Calculated properties

crystal	space group	system	theory	volume [Å³ per atom]	expt.
nickel monoboride	P63/mmc, No. 194	(0001) biaxial strain, ε = +3%	PBE	9	unstrained NiB (Cmcm): volume = 8.02 Å³/atom (diffraction)
NbWSe4	P-6m2	+3.6% biaxial strain in the (0001) plane	rev-vdW-DF2	23	-